Formula; Symmetry; System; Theory; Remark; Result; observed
Ca3MgMo4O16; #5; -; DFT (PBEsol); -; formation energy per atom -2.52 eV/atom; -
Nb2AuC; #63; -; DFT (r2SCAN); -; mean atomic volume 15.0 Å^3/atom; -
AgHgF6; #2; neutral v_F (site 3 of 3), relative to the pure elements, supercell of 32 atoms; DFT (r2SCAN); doubtful: it includes the strain energy of another functional's geometry; E_form 0.82 eV; -
GdCu2Ge2; I4/mmm; -; DFT (PBEsol); -; "C13 80.86 GPa; C33 189.4 GPa; C44 68.80 GPa; largest local magnetic moment (spin contribution) 6.982 Bohr magnetons; VRH Poisson's ratio 0.265; polycrystalline longitudinal sound velocity 4.737 km/s"; -
Nb2NiGe2; C2/m; (100) surface, 17.1 Å film; r²SCAN+rVV10; doubtful: it includes the strain energy of another functional's geometry; γ_surf 2.18 J/m^2; -
In8PAs6Sb; #8; Ti_In (site 8 of 8), site fraction 1/16; PBE0; doubtful: the cell isn't fully relaxed; "computed largest Eg near the Fermi energy 0.983 eV; computed occupied-unoccupied gap 0.983 eV; total spin moment ms of the cell 1 Bohr magnetons; largest local magnetic moment (spin contribution) 0.889 Bohr magnetons"; -
WMoSSe3; #25; Cl_S, site fraction 1/8; DFT (r2SCAN); -; "total spin moment ms of the cell 1 Bohr magnetons; largest local magnetic moment (spin contribution) 0.445 Bohr magnetons"; -
MgPd3Au3; #176; Cu_Pd, site fraction 1/12; rMS-RPBEl; doubtful: it includes the strain energy of another functional's geometry; energy of substitution 0.31 eV; -
(110)-oriented InGaSb2 surface; #26; 15.4 Å slab; DFT (PBEsol); -; γ_surf 0.44 J/m^2; -
CdHfO3; Pnma; -; DFT (PBEsol); -; computed band-gap energy 2.44 eV; -
SnNb2MoS8; #156; neutral v_S (site 7 of 8), relative to the pure elements, supercell of 36 atoms; rMS-RPBEl; doubtful: it includes the strain energy of another functional's geometry; E_form 2.77 eV; -
MnBiS2Br; #12; -; hybrid DFT (HSE06); not the ground state; "unit cell dimension a 12.80 angstrom; lattice constant b 3.937 angstrom; lattice parameter c 9.592 angstrom; crystal density 5.610 g/cm³; average nearest-neighbor distance ⟨dNN⟩ 2.593 angstrom; β (conventional cell) 91.67 deg"; a = 12.767, b = 3.947, c = 9.574 Å (on the paper's own axes)